When AlGaN2 (11-20) [No. 156] (d_slab = 4.7 Å) is calculated with HSE06@PBE, the computed energy gap is 2.8 eV. We ran r2SCAN meta-GGA on rutile ZnF2 [No. 136] and found that its average volume per atom is 12 A^3/atom. Experiment gives it a volume of 11.56 Å³/atom (diffraction). We ran DFT (PBE) on a Se dopant on a P site (Se(P)) (next to 3 Ag and 6 Ca) in Ca3Ag3P2Bi [No. 143] (1-in-6 replacement) and found that its substitution energy is -0.2 eV. We ran DFT (PBE) on the (11-20) surface of BeGeAs2 [R3m] (3.9 Å film) and found that its computed energy gap is 1.0 eV. When Ga2S2Se (100) [No. 44] (d_slab = 7.5 Å) is calculated with DFT (PBE), the computed direct gap Eg,dir is 2.313 eV. We ran r2SCAN+D3(BJ) on Cs (0001) [No. 194] (d_slab = 17.6 Å) (remark: doubtful: it includes the strain energy of another functional's geometry) and found that its surface energy γ is 0.1 J/m2. We ran r2SCAN meta-GGA on Se substituting for As in CdAs2 [I4122] (6.25% Se) and found that its a is 8.018 Å, its lattice parameter c is 4.806 Å, its ⟨dNN⟩ (dopant site, 4-fold coordination) is 2.690 Å and its change in average atomic volume is 1.147 %. We ran DFT (PBEsol) on Al2AsSb (11-20) [No. 156] (d_slab = 4.2 Å) and found that its valence band maximum below the vacuum level is 5.5 eV. When a nanosheet of CuI [No. 156] (2-layer slab) is calculated with HSE06 hybrid DFT, the computed direct gap Eg,dir is 3.168 eV. In experiments on bulk CuI (sphalerite, F-43m), the band gap is 3.06 eV (298 K). When Mo substituting for W in a sheet of WTe2 (1 in 12) is calculated with HSE06 hybrid DFT, the electron affinity is 3.3 eV. When the (11-20) surface of Ag2PdSn [P3m1] (4.6 Å film) is calculated with r2SCAN meta-GGA, the workfunction is 4.4 eV. When TiSiC2 (11-20) [No. 156] (d_slab = 9.7 Å) is calculated with DFT (PBE), the computed direct gap Eg,dir is 0.957 eV.